compound & space group & case & method & V/N [Å³ per atom] & experiment \\
\hline
GaAl2P3 & P3m1 & - & LDA & 19.9 & - \\
W-Ni compound W$_{3}$Ni & No. 221 & - & PET-OMat-S (machine-learned potential) & 14.9 & - \\
NaCl-type scandium antimonide & - & - & GGA-PBE & 25.4 & volume 25.05 Å³/atom (diffraction) \\
t-zirconia & - & under uniaxial strain of +3% in the [110] direction & PET-OMat-S (machine-learned potential) & 11.8 & unstrained ZrO2 (P42/nmc): volume 11.13 Å³/atom (diffraction) \\
rock salt scandium nitride & No. 225 & - & GGA-PBEsol & 11.2 & volume 11.39 Å³/atom (diffraction) \\
zirconium monosulfide & No. 129 & - & GGA-PBE & 18.0 & volume 19.88 Å³/atom (diffraction) \\
B20 PtAl & - & - & GGA-PBEsol & 14.4 & - \\
Pb2TeSe & P4/mmm & - & PET-OMAD-S (machine-learned potential) & 31.1 & - \\